Calculated properties

RbYS<sub>2</sub> (P6<sub>3</sub>/mmc) was studied in DFT (PBEsol), where its volume equals 26.4 Å³/atom. As measured, RbYS2 (R-3m) has a volume of 26.95 Å³/atom (302 K, diffraction). half-Heusler ZrPtSn (ε_[001] = +3%, uniaxial) was studied in DFT (r2SCAN), where its energy relative to the unstrained cell equals 9.201 meV/atom and its uniaxial stress, positive in tension equals 4.513 GPa. Ag<sub>2</sub>CdSiSe<sub>2</sub>Te<sub>2</sub> (Fmm2) was studied in DFT (PBEsol) (remark: without LO-TO splitting), where its highest zone-center phonon frequency equals 368 cm-1. Within DFT (PBEsol), wolframite-type GaTaO<sub>4</sub> (biaxially strained by +1.2% in the (001) plane) (remark: without LO-TO splitting) is found to have a highest zone-center phonon frequency of 805 cm-1.